Crystal  Symmetry  Case  Method  Result  lab value
GaAl2N3  Imm2  on the lattice of ScAl2N3  r²SCAN  lowest q = 0 optical phonon frequency ν_opt (minus sign if imaginary) 216.5 cm-1; ε∞ (isotropic average) 4.830; polarization-averaged long-wavelength refractive index 2.198  GaAl2N3 (alloy, P63mc): refractive index 2.174 (film, in the basal plane, prism coupling at 632.8 nm)
MgCu2SnTe3Se  Cm, No. 8  -  PBEsol  lowest q = 0 optical phonon frequency ν_opt (minus sign if imaginary) 44.31 cm-1  -
TiMoRu  P4/nmm, No. 129  -  PBEsol  lowest q = 0 optical phonon frequency ν_opt (minus sign if imaginary) 103.9 cm-1; ρph(300 K) in the ab plane 17.61 μΩ cm; c-axis electron-phonon resistivity at room temperature 42.48 μΩ cm; electron-phonon coupling parameter 0.485; mean free path le of conduction electrons at room temperature 6.502 nm  -
ZrSi2  Cmcm, No. 63  -  LDA  lowest q = 0 optical phonon frequency ν_opt (minus sign if imaginary) 159.1 cm-1  -
NiCo3GeSi3  R3, No. 146  -  PBEsol  lowest q = 0 optical phonon frequency ν_opt (minus sign if imaginary) 170.5 cm-1  -
MgCdZnTe3  R3m, No. 160  -  PBEsol  lowest q = 0 optical phonon frequency ν_opt (minus sign if imaginary) 27.94 cm-1  -
NbTi5C6  P-3m1, No. 164  -1.5% uniaxial strain along [0001]  PBEsol  lowest q = 0 optical phonon frequency ν_opt (minus sign if imaginary) 114.1 cm-1  -
Li2SnSTe2  P3m1  -  PET-OMAD-S (machine-learned potential)  lowest q = 0 optical phonon frequency ν_opt (minus sign if imaginary) 52.42 cm-1  -